As2BrClZr2, 2D sheet by DFT (PBE) -> calculated minimum vertical band gap 1.198 eV
Ga2SSe, 2D sheet by DFT (PBEsol) -> formation energy from the elements -0.59 eV atom⁻¹
In2TeSe in P-6m2, +3% biaxial strain in the (0001) plane by rev-vdW-DF2 -> strain energy 10.82 meV atom⁻¹, ⟨σ∥⟩ (tension positive) 1.672 GPa
wurtzite InN in P63mc, -1% biaxial strain in the (11-20) plane by DFT (PBEsol) -> atomic volume 15.3 Å³ per atom; vs expt.: unstrained InN (P63mc): volume = 15.39 Å³/atom (diffraction)
AsNb in I41md, same cell size and shape as NbP by MACE-MPA-0 (machine-learned potential) -> bulk modulus 345 GPa; vs expt.: AsNb (tetragonal, I41md): bulk modulus = 179.6 GPa (powder, 300 K, high-pressure XRD)
N2NbV in P-6, (0001) in-plane biaxial strain of +1.5% by DFT (PBEsol) -> lattice strain perpendicular to the (0001) planes -0.473 %
AlGaN2 in P3m1, under uniaxial strain of -1.5% in the [1-100] direction, other dimensions fixed by TASK -> mh* (harmonic average over directions) 0.641 m_0
half-Heusler BiLaPt by DFT (PBEsol) -> bulk modulus 88 GPa
HfS6W2 in P3m1 by PBE+D3(BJ) -> atomic volume 18.4 Å³ per atom
Br3Cl3Cs2Sn2 in P4mm by PW91 -> mh* (harmonic average over directions) 0.070 m_0
BaBi4CaMn2 in P4mm, (100) in-plane biaxial strain of +1% by DFT (PBEsol) (remark: not the ground state) -> lattice parameter c 11.11 Å, crystal density 8.108 g/cm^3, average nearest-neighbor distance ⟨dNN⟩ 3.058 Å, smallest first-neighbour distance of calcium 3.365 Å, longest Ca bond length in the first coordination shell 3.476 Å, lattice strain perpendicular to the (100) planes -0.787 %
Zr2FePt3 in R-3m by WC (remark: doubtful) -> D(E) averaged from about 0.2 eV below to about 0.2 eV above EF 1.294 states/eV per atom
Co2Pd in P-3m1, (0001) in-plane biaxial strain of -3% by DFT (PBE) -> net magnetization 1.21 μ_B/atom
WMoS4, sheet, -1.5% uniaxial strain in its plane, at right angles to a shortest lattice vector by DFT (PBE) -> resulting in-plane strain in the transverse direction 0.357 %
MnO4V in Cmmm by DFT (PBE) -> largest atomic spin magnetic moment 2.817 μB
Fe2PdPt in Pmmm by DFT (PBE) (remark: doubtful) -> average electron speed at the Fermi level 4.156 10⁵ m/s